Simulation summary

1. LaPt2Zn2 [P4/mmm], neutral Zn interstitial, 30-atom cell: SOGGA DOS within ~0.4 eV of E_F 0.480 states/eV per atom
2. LiAuC2 [#187], (11-20) surface, 13.1 Å film: r²SCAN surface energy per unit area 0.33 J/m²
3. 1T'-tantalum ditelluride, substitutional La on the Ta site (site 1 of 2), 1 in 9: rev-vdW-DF2 substitutional energy -1.03 eV
4. TaFe2Pt [I-4m2]: MACE-MPA-0 (machine-learned potential) (remark: without LO-TO splitting) highest phonon wavenumber at q = 0 (without LO–TO splitting) 199 1/cm
5. tetradymite Bi2Te2S, substitutional As on the Bi site, 1 in 14: r²SCAN+D3(BJ) lattice constant a 4.237 Å, c-axis lattice parameter 30.45 Å, average distance from the dopant site to its 6 nearest neighbors 2.952 Å, volume change per atom -0.911 %
6. BaCdOS [#186], (11-20) surface, 4.2 Å film: HSE06 conduction band minimum below the vacuum level 1.77 eV
7. Hf2GaN [#166], (11-20) surface, 7.9 Å film: BLYP DOS within ~0.2 eV of E_F 0.524 states/eV per atom
8. Ni2HfGe2 [#139]: SevenNet-0 (machine-learned potential) min. optical phonon freq. at Γ (imag. as negative) 73.02 1/cm
9. MgIrPtZn [#216], substitutional Pd on the Pt site, 1 in 8: HSE06 substitutional energy 0.19 eV
10. Sc2Te3 (scandium(III) telluride) [#148], (11-20) surface, 10.6 Å film: r²SCAN VBM depth below vacuum 5.74 eV
11. CrIrNi [P21/m], (010) surface, 8.3 Å film: TM DOS within ~0.2 eV of E_F 1.021 states/eV per atom
12. Mg2AgInS4 [Cm], (010) surface, 8.1 Å film: r²SCAN+D4 surface energy per unit area 0.60 J/m²
13. In2F3 [P-1], O substituting for F (site 3 of 3), 1 in 18: PBEsol lattice constant a 4.364 Å, lattice constant b 6.046 Å, c-axis lattice parameter 8.348 Å, average distance from the dopant site to its 5 nearest neighbors 2.340 Å, volume change per atom 4.021 %
14. MgYSc2Cu4 [#166], substitutional Zn on the Cu site (11-fold site), 1 in 16: PBEsol DOS within ~0.4 eV of E_F 0.670 states/eV per atom
15. CaLu2O4 [#227], neutral vacancy on the O sublattice, 28-atom cell: PBEsol theoretical largest energy gap near the Fermi level 2.226 eV, theoretical highest occupied to lowest unoccupied eigenvalue gap 1.235 eV
16. Rb2MnCu2Te4, (110) film, about 8 Å thick (on the ordered crystal's own axes): HSE06 magnetization M 0.33 μB per atom
17. ScAgGe [#187], (11-20) surface, 4.3 Å film: r²SCAN surface energy per unit area 1.17 J/m²
18. zinc metasilicate ilmenite, (11-20) surface, 9.5 Å film: TM conduction band minimum below the vacuum level 4.08 eV
19. Sr5Ga2Bi [#140]: r²SCAN lattice constant a 8.537 Å, c-axis lattice parameter 15.78 Å
20. CePd2In [#194]: PBEsol lattice constant a 4.599 Å, c-axis lattice parameter 8.880 Å [experiment: a = 4.627, c = 9.198 Å (powder X-ray diffraction)]
21. RuRh3 [I4/mmm], (100) surface, 3.8 Å film: WC DOS within ~0.2 eV of E_F 1.921 states/eV per atom
22. Ba2Au4In3Sb [P-4m2], neutral Ba vacancy, 30-atom cell, from the pure elements: HSE06 (remark: doubtful: it includes the strain energy of another functional's geometry) formation energy E_f 3.10 eV
23. SrGeN2 [#14], (001) surface, 5.2 Å film: HSE06 mean nearest-neighbour (NN) spacing 1.943 Å, extent of the slab's atomic coordinates along the surface normal 4.228 Å, min. internuclear distance 1.766 Å
24. ScIn3S6 [#146]: DD-RSH-CAM theoretical largest energy gap near the Fermi level 2.503 eV, theoretical highest occupied to lowest unoccupied eigenvalue gap 2.503 eV